Computed values

trigonal AuScSe$_{2}$ [P3m1] by PBEsol => mass density 6.756 g/cc, nearest-neighbor distance averaged over all atoms 2.590 angstrom, a-axis length 4.276 angstrom, c lattice constant 6.207 angstrom, mean bond length between the Sc site and its 4 nearest neighbours 2.624 angstrom
C11b NbSi$_{2}$ [I4/mmm] by PBEsol => mass density 5.700 g/cc, nearest-neighbor distance averaged over all atoms 2.669 angstrom, a-axis length 3.255 angstrom, c lattice constant 8.199 angstrom, mean bond length between the Nb site and its 10 nearest neighbours 2.691 angstrom [experiment: NbSi2 (hexagonal, P6222): density 5.45 g/cm³]
Au4TiS4 [I-42m] by PBEsol => mass density 8.464 g/cc, nearest-neighbor distance averaged over all atoms 2.419 angstrom, a-axis length 5.829 angstrom, c lattice constant 11.13 angstrom, mean bond length between the Au site and its 4 nearest neighbours 2.490 angstrom
tetragonal Co$_{6}$Al$_{2}$C [P4/mmm] by PBEsol => mass density 7.485 g/cc, nearest-neighbor distance averaged over all atoms 2.115 angstrom, a-axis length 3.671 angstrom, c lattice constant 6.909 angstrom, average distance from the Co site to its first coordination shell 2.371 angstrom
orthorhombic InAsO$_{4}$ [Cmmm] by r²SCAN => mass density 6.386 g/cc, nearest-neighbor distance averaged over all atoms 1.875 angstrom, a-axis length 6.423 angstrom, lattice parameter b 6.814 angstrom, c lattice constant 3.015 angstrom, mean bond length between the As site and its 6 nearest neighbours 1.874 angstrom
cubic Sn [I$\bar{4}$3d] by r²SCAN (remark: doubtful) => mass density 7.133 g/cc [experiment: Sn (white (β), I41/amd): density 7.28 g/cm³ (298 K)]
L12 ScPd$_{3}$ [Pm$\bar{3}$m] by PBE => mass density 9.389 g/cc, nearest-neighbor distance averaged over all atoms 2.835 angstrom, a-axis length 4.009 angstrom, mean bond length between the Sc site and its 12 nearest neighbours 2.835 angstrom [experiment: a = 3.958 Å (diffraction)]
cubic K$_{2}$TeBr$_{6}$ by PBE => mass density 3.460 g/cc, nearest-neighbor distance averaged over all atoms 2.983 angstrom, a-axis length 10.96 angstrom, mean bond length between the Te site and its 6 nearest neighbours 2.729 angstrom [experiment: a = 10.746 Å (diffraction)]